Computed values

wakefieldite (yttrium vanadate)
functional: PET-MAD-S 1.6+D3(BJ) (machine-learned potential)
mean lattice thermal conductivity at 300 K: 9.102 W/(m K)
lattice thermal conductivity across the c axis at 300 K: 7.497 W/(m K)
lattice thermal conductivity along the c axis at 300 K: 12.31 W/(m K)
mean lattice thermal conductivity at 300 K with a single isotope of each element: 9.114 W/(m K)
measured: thermal conductivity 12.1 W/(m K) (along c, 295 K, quasi-one-dimensional flash method), thermal conductivity 8.9 W/(m K) (in the basal plane, 295 K, quasi-one-dimensional flash method), thermal conductivity 9.5 W/(m K) (single crystal, along c, undoped, approximate literature average)

Sc6Sn2SiTe3 in C2/m
functional: revTPSS
calculated band gap: 0.00 eV

In4GaPSb4 in R3m
functional: SevenNet-l3i5 (machine-learned potential)
volume: 33.4 Å³ per atom

TiSeHI in No. 8
functional: MS-B86bl
calculated band gap: 1.04 eV

Hf$_2$CrN$_3$ (hafnium chromium nitride) in No. 71, biaxial ε$_∥$ = -1.5%, (001) plane
functional: r2SCAN meta-GGA
remark: doubtful: two programs disagree under PBEsol
energy relative to the unstrained cell: 8.075 meV/atom

Ga$_4$Se$_3$Te$_3$ in No. 8
functional: rVV10
remark: doubtful: it relaxed to a cell whose proportions differ from the given one's by over 8%
volume: 28.0 Å³ per atom

Ga$_2$Al$_5$As$_2$Sb$_5$ in No. 160
functional: HSE06 hybrid DFT
remark: without LO-TO splitting
top optical phonon: 365 cm⁻¹

BaCdCu2Zn in I-4m2
functional: GGA-PBEsol
remark: doubtful: it relaxed to a cell whose proportions differ from the given one's by over 8%
energy of formation: -0.04 eV per atom

intermetallic Ba$_2$PtAu in No. 38, at 3 gigapascals
functional: SevenNet-l3i5 (machine-learned potential)
lowest optical phonon at the zone centre (negative if imaginary): 45.55 cm⁻¹

Ca$_3$SSe$_2$ in No. 164
functional: MACE-MPA-0+D3(BJ) (machine-learned potential)
elastic constant C44: 45.18 GPa
Poisson's ratio (Hill average): 0.229
longitudinal speed of sound in a polycrystal: 5.495 km/s
transverse speed of sound in a polycrystal: 3.259 km/s
elastic Debye temperature: 369.9 K

Pb$_3$Bi$_2$Te$_6$ (lead bismuth telluride) in No. 166
functional: GFN1-xTB (tight binding)
bulk modulus: 77 GPa

VNbC$_2$ (vanadium niobium carbide) in No. 141, keeping the TaNbC$_2$ lattice
functional: HSE06 hybrid DFT
calculated band gap: 0.00 eV

Nb$_4$Se$_5$STe$_2$ in No. 1
functional: r2SCAN+D3(BJ)
calculated band gap: 0.00 eV

Ba2SrO3 in Immm, +3% uniaxial strain along [010]
functional: rigid-ion Morse (force field)
volume: 20.0 Å³ per atom

intermetallic ZrTi in No. 187, 3:3 superlattice
functional: PET-OMat-S (machine-learned potential)
volume: 20.4 Å³ per atom

wurtzite magnesium selenide
functional: HSE06 hybrid DFT
remark: doubtful: it includes the strain energy of another functional's geometry
energy relative to the zinc blende structure: -5.92 meV/atom

Ca$_3$CdO$_4$ (calcium cadmium oxide) in No. 47, biaxial ε$_∥$ = -0.5%, (001) plane
functional: r2SCAN meta-GGA
lattice constant a: 3.364 Å
lattice constant b: 4.750 Å
lattice constant c: 6.738 Å
density: 4.575 g/cm³
mean distance to the nearest neighbour: 2.370 Å
shortest distance from O to its first shell of neighbours: 2.364 Å

WMoSi (tungsten molybdenum silicide) in No. 59
functional: GGA-PBEsol
energy of formation: -0.25 eV per atom

NbPtGe (niobium platinum germanide) in No. 186, keeping the ZrPtGe lattice
functional: r2SCAN meta-GGA
calculated band gap: 0.00 eV
measured: unstrained NbPtGe (Pnma): band gap 0 eV (metallic, no gap)

In$_5$Al$_2$As$_5$Sb$_2$ in No. 160
functional: r2SCAN meta-GGA
remark: without LO-TO splitting
top optical phonon: 362 cm⁻¹

LaY2LuO6 in P3m1, -0.5% biaxial strain in the (0001) plane
functional: GGA-PBEsol
lowest optical phonon at the zone centre (negative if imaginary): 67.49 cm⁻¹
mean electronic relative permittivity: 4.663
long-wavelength refractive index (mean over directions): 2.159
birefringence (extraordinary less ordinary index): -0.036

Ag$_3$NO$_3$S in No. 161
functional: AM05
volume: 14.5 Å³ per atom
measured: Ag3NO3S (P213): volume 15.58 Å³/atom (diffraction)

NaLiSrSiO$_4$ in No. 82, biaxial ε$_∥$ = -1%, (001) plane
functional: CHGNet 0.3.0+D3(BJ) (machine-learned potential)
energy relative to the unstrained cell: 0.912 meV/atom
mean in-plane stress, positive in tension: -1.228 GPa

K$_2$Na$_2$GeO$_4$ in No. 12
functional: HSE06 hybrid DFT
mean distance from the Ge site to its 6 nearest neighbours: 2.025 Å